Calculations on BaVRuO6 (P312, #149) with DFT (PBEsol) (remark: not the ground state) yield a single-crystal elastic constant C44 of 32.85 GPa, a maximum atom-resolved spin moment of 1.514 μ_B, a VRH Poisson's ratio of 0.338, an isotropic aggregate VP of 5.427 km/s, an aggregate shear-wave velocity VS of 2.682 km/s and a Debye characteristic temperature from elastic data of 370.6 K.

Calculations on Y5Sc3As2P6 (R-3m, #166) with PET-OMAD-S (machine-learned potential) yield a single-crystal elastic constant C44 of 74.70 GPa, a highest Gamma-point phonon wavenumber of the calculated cell of 333.4 cm⁻¹, a mixing enthalpy with respect to R-3m Y5Sc3As8 and R-3m Y5Sc3P8 of 1.448 meV atom⁻¹, a VRH Poisson's ratio of 0.240, an isotropic aggregate VP of 6.011 km/s and an aggregate shear-wave velocity VS of 3.517 km/s.

With DFT (PBEsol), we obtain for ordered HgSe0.2Te0.8 (I-4, #82) a single-crystal elastic constant C44 of 21.02 GPa, a VRH Poisson's ratio of 0.353, an isotropic aggregate VP of 2.806 km/s, an aggregate shear-wave velocity VS of 1.337 km/s and a Debye characteristic temperature from elastic data of 139.2 K.

Calculations on Cd2Hg3S2Te3 (R3m) with DFT (PBEsol) yield a single-crystal elastic constant C44 of 12.54 GPa, a VRH Poisson's ratio of 0.360, an isotropic aggregate VP of 3.071 km/s, an aggregate shear-wave velocity VS of 1.436 km/s and a Debye characteristic temperature from elastic data of 154.2 K.

Calculations on LaRhGa3 (I4mm, #107) with PET-OMAD-S (machine-learned potential) yield a single-crystal elastic constant C44 of 18.84 GPa, a VRH Poisson's ratio of 0.386, an isotropic aggregate VP of 3.855 km/s, an aggregate shear-wave velocity VS of 1.661 km/s and a Debye characteristic temperature from elastic data of 208.7 K.

Calculations on Hf2GaC (P63/mmc) with PET-OMat-S (machine-learned potential) yield a single-crystal elastic constant C44 of 91.05 GPa, a VRH Poisson's ratio of 0.232, an isotropic aggregate VP of 4.746 km/s, an aggregate shear-wave velocity VS of 2.802 km/s and a Debye characteristic temperature from elastic data of 363.2 K.

Calculations on BaRhPd2Ga4 (R-3m, #166) with MACE-MPA-0 (machine-learned potential) yield a single-crystal elastic constant C44 of 33.09 GPa, a VRH Poisson's ratio of 0.309, an isotropic aggregate VP of 3.657 km/s, an aggregate shear-wave velocity VS of 1.924 km/s and a Debye characteristic temperature from elastic data of 236.4 K.

With rVV10, we obtain for Y2GeCl2 (R-3m, #166) a single-crystal elastic constant C44 of 12.07 GPa and a VRH Poisson's ratio of 0.262.

With PET-OMat-S (machine-learned potential), we obtain for Co4Ni3Cu3 (P3m1) a single-crystal elastic constant C44 of 57.44 GPa and a VRH Poisson's ratio of 0.317.

Calculations on RuIr8 (I4/mmm, #139) with SevenNet-0 (machine-learned potential) yield a single-crystal elastic constant C44 of 83.29 GPa, a VRH Poisson's ratio of 0.403, an isotropic aggregate VP of 4.358 km/s, an aggregate shear-wave velocity VS of 1.754 km/s and a Debye characteristic temperature from elastic data of 242.6 K.

Calculations on NaHgF3 (R3c, #161) with DFT (PBEsol) yield a single-crystal elastic constant C44 of 16.19 GPa, a VRH Poisson's ratio of 0.355, an isotropic aggregate VP of 3.183 km/s, an aggregate shear-wave velocity VS of 1.508 km/s and a Debye characteristic temperature from elastic data of 204.9 K.

Calculations on SrPtAl2Si (I4mm) with PET-OMAD-S (machine-learned potential) yield a single-crystal elastic constant C44 of 52.27 GPa, a VRH Poisson's ratio of 0.280, an isotropic aggregate VP of 4.784 km/s, an aggregate shear-wave velocity VS of 2.644 km/s and a Debye characteristic temperature from elastic data of 326.8 K.

Calculations on La6GaSn2 (P-62m, #189) with PET-OMAD-S (machine-learned potential) yield a single-crystal elastic constant C44 of 15.21 GPa, a VRH Poisson's ratio of 0.415, an isotropic aggregate VP of 2.955 km/s, an aggregate shear-wave velocity VS of 1.129 km/s and a Debye characteristic temperature from elastic data of 121.4 K.

Calculations on Ga6TeSe2S3 (P3m1) with PET-OMat-S+D3(BJ) (machine-learned potential) yield a single-crystal elastic constant C44 of 9.26 GPa and a VRH Poisson's ratio of 0.249.

Calculations on FeCoPd2P2 (P-4m2, #115) with MACE-MPA-0 (machine-learned potential) yield a single-crystal elastic constant C44 of 57.53 GPa, a VRH Poisson's ratio of 0.328, an isotropic aggregate VP of 5.504 km/s, an aggregate shear-wave velocity VS of 2.785 km/s and a Debye characteristic temperature from elastic data of 399.1 K.

With MACE-MPA-0+D3(BJ) (machine-learned potential), we obtain for Cs6BiSbTe6 (R3m) a single-crystal elastic constant C44 of 5.77 GPa, a highest Gamma-point phonon wavenumber of the calculated cell of 158.8 cm⁻¹, a mixing enthalpy with respect to R3m Cs3SbTe3 and R3m Cs3BiTe3 of 1.134 meV atom⁻¹, a VRH Poisson's ratio of 0.249, an isotropic aggregate VP of 2.011 km/s and an aggregate shear-wave velocity VS of 1.162 km/s.

With Stillinger-Weber (force field), we obtain for CdZn3S2Te2 (P3m1, #156) a single-crystal elastic constant C44 of 28.14 GPa, a VRH Poisson's ratio of 0.309, an isotropic aggregate VP of 4.914 km/s, an aggregate shear-wave velocity VS of 2.581 km/s and a Debye characteristic temperature from elastic data of 292.5 K.

Measurements on Cu2ZnSnS4 (I-4) find a Debye temperature of 302 K (single crystal, calorimetric, heat capacity below 7 K). Calculations on CZTS (I-42m, #121) with r2SCAN meta-GGA yield a single-crystal elastic constant C44 of 43.82 GPa, a VRH Poisson's ratio of 0.319, an isotropic aggregate VP of 5.091 km/s, an aggregate shear-wave velocity VS of 2.624 km/s and a Debye characteristic temperature from elastic data of 323.1 K.

Calculations on Y2Sb (P4/nmm, #129) with PET-MAD-S 1.6 (machine-learned potential) yield a single-crystal elastic constant C44 of 28.56 GPa, a VRH Poisson's ratio of 0.256, an isotropic aggregate VP of 4.252 km/s, an aggregate shear-wave velocity VS of 2.436 km/s and a Debye characteristic temperature from elastic data of 263.7 K.

With MACE-MPA-0 (machine-learned potential), we obtain for Ca6Sn2O (P-3m1, #164) a single-crystal elastic constant C44 of 19.42 GPa, a VRH Poisson's ratio of 0.233, an isotropic aggregate VP of 4.588 km/s, an aggregate shear-wave velocity VS of 2.708 km/s and a Debye characteristic temperature from elastic data of 299.0 K.

Calculations on In6GaN7 (R-3, #148) with PET-MAD-S 1.6 (machine-learned potential) yield a single-crystal elastic constant C44 of 93.70 GPa and a VRH Poisson's ratio of 0.264.

Calculations on LaCu2InGe (P4/nmm) with PET-OMAD-S (machine-learned potential) yield a single-crystal elastic constant C44 of 45.12 GPa, a VRH Poisson's ratio of 0.292, an isotropic aggregate VP of 4.140 km/s, an aggregate shear-wave velocity VS of 2.242 km/s and a Debye characteristic temperature from elastic data of 279.2 K.

Calculations on Pd5Ag4Zn (P4/mmm, #123) with PET-OMAD-S (machine-learned potential) yield a single-crystal elastic constant C44 of 77.22 GPa, a VRH Poisson's ratio of 0.378, an isotropic aggregate VP of 4.185 km/s, an aggregate shear-wave velocity VS of 1.855 km/s and a Debye characteristic temperature from elastic data of 251.7 K.

Calculations on BaSr2CaSb2O (I4mm) with MACE-MPA-0 (machine-learned potential) yield a single-crystal elastic constant C44 of 17.96 GPa, a VRH Poisson's ratio of 0.240, an isotropic aggregate VP of 3.723 km/s, an aggregate shear-wave velocity VS of 2.176 km/s and a Debye characteristic temperature from elastic data of 227.8 K.

Calculations on RhNi2Al3 (P4/mmm, #123) with MACE-MPA-0 (machine-learned potential) yield a single-crystal elastic constant C44 of 110.1 GPa, a VRH Poisson's ratio of 0.303, an isotropic aggregate VP of 6.597 km/s, an aggregate shear-wave velocity VS of 3.509 km/s and a Debye characteristic temperature from elastic data of 502.7 K.

With PET-MAD-S 1.6 (machine-learned potential), we obtain for TiNbSi (P-62m) a single-crystal elastic constant C44 of 99.89 GPa, a VRH Poisson's ratio of 0.262, an isotropic aggregate VP of 7.002 km/s, an aggregate shear-wave velocity VS of 3.974 km/s and a Debye characteristic temperature from elastic data of 523.4 K.

Experimentally, SrTiO3 (Pm-3m) has a Poisson's ratio of 0.236 and a Debye temperature of 490 K. Experimentally, SrTiO3 (perovskite, Pm-3m) has a transverse speed of sound of 4.77 km/s (isotropic aggregate value). Experimentally, SrTiO3 (perovskite, cubic, Pm-3m) has a longitudinal speed of sound of 8.029 km/s (298 K, Hill average of single-crystal constants, ultrasonic pulse). With DFT (PBEsol), we obtain for strontium titanate (R3m, #160) a single-crystal elastic constant C44 of 48.60 GPa, a VRH Poisson's ratio of 0.309, an isotropic aggregate VP of 6.966 km/s, an aggregate shear-wave velocity VS of 3.663 km/s and a Debye characteristic temperature from elastic data of 535.5 K.

With DFT (PBEsol), we obtain for Ba4MgIn (P4/mmm, #123) a single-crystal elastic constant C44 of 11.35 GPa, a VRH Poisson's ratio of 0.226, an isotropic aggregate VP of 2.541 km/s, an aggregate shear-wave velocity VS of 1.512 km/s and a Debye characteristic temperature from elastic data of 139.9 K.

Calculations on Cd3Zn2S2Te3 (R3m, #160) with DFT (PBEsol) yield a single-crystal elastic constant C44 of 14.73 GPa, a VRH Poisson's ratio of 0.347, an isotropic aggregate VP of 3.622 km/s, an aggregate shear-wave velocity VS of 1.752 km/s and a Debye characteristic temperature from elastic data of 193.7 K.

Calculations on Ta2MnRu (P4/mmm, #123) with MACE-MPA-0 (machine-learned potential) yield a single-crystal elastic constant C44 of 93.42 GPa, a VRH Poisson's ratio of 0.328, an isotropic aggregate VP of 5.058 km/s, an aggregate shear-wave velocity VS of 2.558 km/s and a Debye characteristic temperature from elastic data of 345.9 K.

Calculations on Fe3PbGe2 (P6/mmm, #191) with PET-OMat-S (machine-learned potential) yield a single-crystal elastic constant C44 of 56.52 GPa, a highest Gamma-point phonon wavenumber of the calculated cell of 276.9 cm⁻¹, a VRH Poisson's ratio of 0.265, an isotropic aggregate VP of 4.625 km/s, an aggregate shear-wave velocity VS of 2.617 km/s and a Debye characteristic temperature from elastic data of 344.9 K.

With SevenNet-l3i5 (machine-learned potential), we obtain for Cs3K2AgSb2 (R-3m, #166) a single-crystal elastic constant C44 of 4.58 GPa, a VRH Poisson's ratio of 0.262, an isotropic aggregate VP of 2.063 km/s, an aggregate shear-wave velocity VS of 1.172 km/s and a Debye characteristic temperature from elastic data of 110.2 K.